{"formula": "GaCoRe₂", "sg": "No. 225", "xc": "DFT-PBEsol", "lowest zone-centre optic mode frequency (negative when imaginary) [cm^-1]": 143.9}
{"formula": "InBPSb", "sg": "Pmm2", "xc": "PBE+D2", "average DOS within approximately ±0.2 eV of the Fermi level [states/eV per atom]": 0.448, "mean Fermi speed [10⁵ m/s]": 6.649}
{"formula": "Si₂GeSn", "sg": "No. 115", "case": "(001) biaxial strain, ε = -1%", "xc": "DFT (LDA)", "volume per atom [Å³/atom]": 23.2}
{"formula": "zinc(II) oxide", "xc": "vdW-DF-C09", "remark": "without LO-TO splitting", "highest Γ-point phonon frequency [cm^-1]": 559, "lab value": "highest zone-centre phonon = 551.7 cm⁻¹ (single crystal, 10 K, inelastic neutron scattering)"}
{"formula": "RuCoNi2Si8", "sg": "R3m", "case": "+1.5% shear strain between [1-100] and [0001]", "xc": "DFT-PBEsol", "average DOS within approximately ±0.4 eV of the Fermi level [states/eV per atom]": 0.277, "E_strain [meV/atom]": 0.525, "shear stress [GPa]": 0.863}
{"formula": "AuNaTe", "sg": "No. 63", "case": "same cell size and shape as AgAuTe", "xc": "DFT-PBEsol", "avg. NN distance rNN [Å]": 2.869, "mean bond length between the Na site and its 6 nearest neighbours [Å]": 3.224}
{"formula": "Zr₂PbCaO₆", "sg": "No. 38", "xc": "HSE06@PBE", "calculated Eg [eV]": 4.44}
{"formula": "PbGeSiN4", "sg": "I212121", "xc": "TASK", "calculated direct gap Eg,dir [eV]": 1.266}